{"compound": "ErV2CoH6", "space_group": "Amm2", "method": "DFT (LDA)", "remark": "not the ground state", "DOS near E_F (about ±0.2 eV) [states/eV per atom]": 1.405, "DOS spin polarization near E_F [%]": -63.03, "largest atomic spin magnetic moment [μB]": 2.476}
{"compound": "CdCl2-type NiCl2", "system": "-2% biaxial strain in the (0001) plane", "method": "DFT (LDA)", "largest atomic spin magnetic moment [μB]": 1.398, "strain energy per atom [meV/atom]": 6.424, "mean in-plane stress σ_∥ (positive = tensile) [GPa]": -2.999, "observed": "unstrained NiCl2 (R-3m): ordered moment = 2.11 μB (for Ni)"}
{"compound": "NbMnC2", "space_group": "Amm2, no. 38", "method": "DFT (PBEsol)", "cell volume per atom [A^3/atom]": 9}
{"compound": "spinel Cr2CuSe4", "method": "DFT (PBEsol)", "magnetic moment per atom [Bohr magnetons per atom]": 0.7, "observed": "saturation moment per atom = 0.7157 μB (single crystal, magnetization)"}
{"compound": "ZnCdSi2O6", "space_group": "R3, no. 146", "method": "HSE06@PBE", "calculated direct band gap [eV]": 4.900}
{"compound": "CoNiB", "space_group": "Fmmm", "system": "-3.6% biaxial strain in the (100) plane, other dimensions held", "method": "SevenNet-0 (machine-learned potential)", "strain energy per atom [meV/atom]": 43.26, "mean in-plane stress σ_∥ (positive = tensile) [GPa]": -24.16}
{"compound": "SnZn4SiO8", "space_group": "F-43m, no. 216", "method": "DFT (PBE)", "remark": "doubtful", "one-third of the trace of the high-frequency dielectric tensor": 4.603, "long-wavelength refractive index n_∞ averaged over polarisation directions": 2.145}
{"compound": "SiSn", "space_group": "P63mc, no. 186", "method": "DFT (LDA)", "remark": "doubtful: the gap is so narrow that the bands may be crossed or inverted", "calculated E_g [eV]": 0.1}
{"compound": "GaZn2CuSe4", "space_group": "R3m, no. 160", "system": "+1% biaxial strain in the (0001) plane", "method": "DFT (LDA)", "DOS near E_F (about ±0.2 eV) [states/eV per atom]": 0.201, "strain energy per atom [meV/atom]": 1.792, "mean in-plane stress σ_∥ (positive = tensile) [GPa]": 1.289}
{"compound": "BiSbSe2Te", "space_group": "R3m, no. 160", "method": "r2SCAN+D3(BJ)", "minimum optical phonon frequency ω_min at the Γ point (imaginary modes negative) [1/cm]": 41.95}
{"compound": "GeCrTe3", "system": "sheet, +3.2% biaxial strain in its plane", "method": "rSCAN", "largest atomic spin magnetic moment [μB]": 3.285}
{"compound": "GeSiCSn", "space_group": "Cm", "system": "+1.5% biaxial strain in the (001) plane, other dimensions held", "method": "DFT (PBEsol)", "calculated E_g [eV]": 0.0}
{"compound": "ZnS", "space_group": "P63mc, no. 186", "system": "+1.6% biaxial strain in the (0001) plane, other dimensions held", "method": "PET-MAD-S 1.6+D3(BJ) (machine-learned potential)", "strain energy per atom [meV/atom]": 5.576, "mean in-plane stress σ_∥ (positive = tensile) [GPa]": 2.800}
{"compound": "β-TaNO", "space_group": "P21/c", "method": "AM05", "heat of formation [eV/atom]": -2.1}
{"compound": "FeMn", "space_group": "P4/mmm, no. 123", "method": "DFT (LDA)", "remark": "doubtful", "DOS near E_F (about ±0.2 eV) [states/eV per atom]": 1.433, "Fermi-surface average of v_F [10⁵ m/s]": 3.330}
{"compound": "InY5N6", "space_group": "P2/m, no. 10", "method": "hybrid DFT (HSE06)", "calculated direct band gap [eV]": 1.638}